{"formula": "La2Cu2Ga", "sg": "Immm", "case": "(100) surface, 4.3 Å film", "xc": "DFT (r2SCAN)", "N(E) within ~0.2 eV of E_F [states/eV per atom]": 0.961}
{"formula": "CaLaNiCu", "sg": "Amm2", "xc": "DFT (PBEsol)", "N(E) within ~0.2 eV of E_F [states/eV per atom]": 0.739, "Fermi-surface average of v_F [10⁵ m/s]": 3.521, "Hill-averaged shear modulus G_H [GPa]": 19.96, "isotropic Young's modulus in the Voigt–Reuss–Hill (VRH) scheme [GPa]": 52.90, "ν_VRH": 0.325, "longitudinal acoustic velocity (polycrystalline average) [km/s]": 3.702}
{"formula": "La3FeAl3Si2", "sg": "P-62m", "xc": "DFT (r2SCAN)", "N(E) within ~0.2 eV of E_F [states/eV per atom]": 0.530}
{"formula": "rhombohedral Fe5Pt (11-20) surface", "sg": "R-3m, rhombohedral", "case": "3.9 Å film", "xc": "DFT (PBEsol)", "remark": "not the ground state", "N(E) within ~0.2 eV of E_F [states/eV per atom]": 0.991, "maximum local spin moment [μ_B]": 2.994}
{"formula": "MgScZr2", "sg": "Pmm2", "case": "(110) surface, 10.3 Å film", "xc": "DFT (PBEsol)", "N(E) within ~0.2 eV of E_F [states/eV per atom]": 1.363}
{"formula": "hexagonal CaLaNi4Ge2 (11-20) surface", "sg": "P-6m2, hexagonal", "case": "4.1 Å film", "xc": "hybrid DFT (HSE06)", "N(E) within ~0.2 eV of E_F [states/eV per atom]": 0.558}
{"formula": "cubic Pd3In", "sg": "Pm-3m, cubic", "xc": "DFT (PBEsol)", "N(E) within ~0.2 eV of E_F [states/eV per atom]": 0.826, "Fermi-surface average of v_F [10⁵ m/s]": 3.515}
{"formula": "tetragonal UMn4P2 (001) surface", "sg": "P42/mnm, tetragonal", "case": "3.6 Å film", "xc": "PBEsol+SOC", "remark": "doubtful", "N(E) within ~0.2 eV of E_F [states/eV per atom]": 1.388, "maximum local spin moment [μ_B]": 0.951, "magnitude of the largest atomic orbital magnetic moment [μ_B]": 0.390}
{"formula": "tetragonal SrMgAgSn2 (100) surface", "sg": "I-4m2, tetragonal", "case": "11.5 Å film", "xc": "BEEF-vdW", "N(E) within ~0.2 eV of E_F [states/eV per atom]": 0.330}
{"formula": "Co3AuSn2", "case": "(10-10)-oriented film, about 11 Å thick (on the ordered crystal's own axes), with Bi for the outermost Sn", "xc": "DFT (r2SCAN)", "N(E) within ~0.2 eV of E_F [states/eV per atom]": 0.458, "spin polarization near E_F [%]": -39.52, "maximum local spin moment [μ_B]": 1.933}
{"formula": "Ag2Cu7", "sg": "Immm", "case": "(110) surface, 8.4 Å film", "xc": "DFT (LDA)", "N(E) within ~0.2 eV of E_F [states/eV per atom]": 0.290}
{"formula": "tetragonal Hf2Ni (101) surface", "sg": "I4/mcm, tetragonal", "case": "10.0 Å film", "xc": "DFT (LDA)", "N(E) within ~0.2 eV of E_F [states/eV per atom]": 1.079}
{"formula": "NbIr8", "sg": "I4/mmm", "case": "(110) surface, 11.6 Å film", "xc": "r²SCAN+SOC", "N(E) within ~0.2 eV of E_F [states/eV per atom]": 1.032}
{"formula": "NiSi", "case": "(001)-oriented film, about 11 Å thick, with Ir for the outermost Ni", "xc": "DFT (PBEsol)", "N(E) within ~0.2 eV of E_F [states/eV per atom]": 0.374}
{"formula": "hexagonal Fe3Si", "sg": "P63/mmc, hexagonal", "xc": "vdW-DF-C09", "N(E) within ~0.2 eV of E_F [states/eV per atom]": 1.142, "spin polarization near E_F [%]": -3.15, "maximum local spin moment [μ_B]": 1.484, "expt.": "Fe3Si (Fm-3m): ordered moment 2.4 μB (for Fe)"}
{"formula": "tetragonal ScHfAg4 (110) surface", "sg": "P4/mmm, tetragonal", "case": "9.9 Å film", "xc": "hybrid DFT (HSE06)", "N(E) within ~0.2 eV of E_F [states/eV per atom]": 0.529}
{"formula": "Y2ScGe2", "sg": "P4/mbm", "case": "(100) surface, 7.3 Å film", "xc": "r²SCAN+SOC", "N(E) within ~0.2 eV of E_F [states/eV per atom]": 1.179}
{"formula": "Ru3Ir2NiAl2", "case": "(110)-oriented film, about 8 Å thick (on the ordered crystal's own axes)", "xc": "hybrid DFT (HSE06)", "N(E) within ~0.2 eV of E_F [states/eV per atom]": 0.730}
{"formula": "alpha-FeSi2 (101) surface", "case": "4.8 Å film", "xc": "DFT (PBEsol)", "N(E) within ~0.2 eV of E_F [states/eV per atom]": 0.471}
{"formula": "YZr3C2S2", "sg": "P3m1", "case": "(11-20) surface, 8.6 Å film", "xc": "N12", "N(E) within ~0.2 eV of E_F [states/eV per atom]": 0.442}
{"formula": "orthorhombic PuNiC2 (010) surface", "sg": "Amm2, orthorhombic", "case": "9.0 Å film", "xc": "hybrid DFT (HSE06)", "N(E) within ~0.2 eV of E_F [states/eV per atom]": 0.213, "spin polarization near E_F [%]": 11.79, "maximum local spin moment [μ_B]": 4.598}
{"formula": "tetragonal SrIrBN (100) surface", "sg": "P4/nmm, tetragonal", "case": "16.9 Å film", "xc": "hybrid DFT (HSE06)", "N(E) within ~0.2 eV of E_F [states/eV per atom]": 0.264}
{"formula": "tetragonal TaNbC2 (101) surface", "sg": "I41/amd, tetragonal", "case": "4.0 Å film", "xc": "r²SCAN+SOC", "N(E) within ~0.2 eV of E_F [states/eV per atom]": 0.332}
{"formula": "orthorhombic Ca2Ir2Ni (100) surface", "sg": "Immm, orthorhombic", "case": "10.8 Å film", "xc": "DFT (LDA)", "remark": "doubtful", "N(E) within ~0.2 eV of E_F [states/eV per atom]": 0.822}